r2SCANh run on In3P2As (space group Imm2) finished: calculated smallest valence-to-conduction band gap at the same k-point = 0.989 eV
PET-OMat-S (machine-learned potential) run on WO2Se (space group P4/mmm) finished: bulk modulus B = 150 GPa
PBEsol+U+D3(BJ) run on Ag3Cu5O4 (space group C2) finished: calculated smallest valence-to-conduction band gap at the same k-point = 0.347 eV
DFT-PBE run on cubic MgZrF6 finished: mean high-frequency relative permittivity = 2.004, lowest ω_opt(Γ) (< 0 if imaginary) = 24.99 cm⁻¹
DFT (r2SCAN) run on Ruddlesden-Popper Sr2ZrO4 (space group I4/mmm), +0.8% biaxial strain parallel to (001) finished: direction-averaged hole mass m_h (harmonic mean) = 1.530 m₀, strain energy = 1.408 meV/atom, mean biaxial stress (tension positive) = 2.033 GPa
SevenNet-l3i5 (machine-learned potential) run on Hg8S7Se (space group P3m1) finished: bulk modulus B = 48 GPa
hybrid DFT (HSE06) run on BaSrHf2O6 (space group P4/mmm), at a pressure of 12 GPa finished: calculated VBM–CBM gap = 5.34 eV
DFT-PBE run on NbW2Mo3 (space group C2/m), -0.8% biaxial strain parallel to (001) finished: electronic DOS in a window of about ±0.2 eV centered on the Fermi energy = 0.476 states/eV per atom
DFT (r2SCAN) run on TaNbC2 (space group P-6) finished: electronic DOS in a window of about ±0.4 eV centered on the Fermi energy = 0.460 states/eV per atom
DFT (r2SCAN) run on Pb3Cd2Se5 (space group C2/m), +2% biaxial strain parallel to (001) finished: longest Cd bond length in the first coordination shell = 3.098 Å, strain along the (001) plane normal = -1.374 %
DFT (LDA) run on PbZnSeTe (space group P3m1), constrained to the PbCdSeTe lattice finished: m_e* = 0.18 m₀
DFT-PBE run on MoAg (space group Cmmm), +1% axial strain in the [001] direction finished: lowest ω_opt(Γ) (< 0 if imaginary) = 56.74 cm⁻¹
DFT-PBE run on BaHCl (space group P6_3/mmc), constrained to the SrHCl lattice finished: lowest ω_opt(Γ) (< 0 if imaginary) = 79.60 cm⁻¹
DFT-PBE run on Hf3VO8 (space group P-4m2) finished: net magnetization = 0.08 μB per atom
PW91 run on NbWO4 (space group Cmmm), +1% biaxial strain parallel to (001) finished: electronic DOS in a window of about ±0.2 eV centered on the Fermi energy = 0.516 states/eV per atom
vdW-DF-cx run on ZrSi (space group P6_3/mmc) finished: calculated VBM–CBM gap = 0.00 eV; vs measured: ZrSi (phase not stated): band gap = 0 eV (metallic, no gap)
DFT-PBEsol run on FeSi-type RhSn, +0.5% axial strain in the [110] direction (remark: doubtful) finished: electronic DOS in a window of about ±0.2 eV centered on the Fermi energy = 0.248 states/eV per atom
PET-OMat-S (machine-learned potential) run on SnSi4C5 (space group P3m1), -3.6% biaxial strain in the (0001) plane finished: lowest ω_opt(Γ) (< 0 if imaginary) = 112.3 cm⁻¹
HSE06@PBE run on tetragonal SrSnO3, at a pressure of 7.5 GPa finished: calculated VBM–CBM gap = 3.60 eV; vs measured: SrSnO3 (orthorhombic, Pnma) at ambient pressure: optical gap = 3.88 eV (powder, UV-Vis reflectance)
DFT (r2SCAN) run on hcp Ag finished: electronic DOS in a window of about ±0.2 eV centered on the Fermi energy = 0.276 states/eV per atom
DFT-PBEsol run on SnSi7 (space group R3), under biaxial strain of -4.5% in the (11-20) plane, other dimensions fixed finished: calculated VBM–CBM gap = 0.00 eV
PBE+D3(BJ) run on NaSb (space group P6_3/mmc) finished: atomic volume = 35.9 Å^3/atom; vs measured: NaSb (P21/c): volume = 29.80 Å³/atom (diffraction)
PET-OMat-S (machine-learned potential) run on TiNb2N3 (space group P-3m1) finished: atomic volume = 10.6 Å^3/atom
PBEsol0 run on Zn2SSe (space group P6_3mc) finished: calculated VBM–CBM gap = 3.01 eV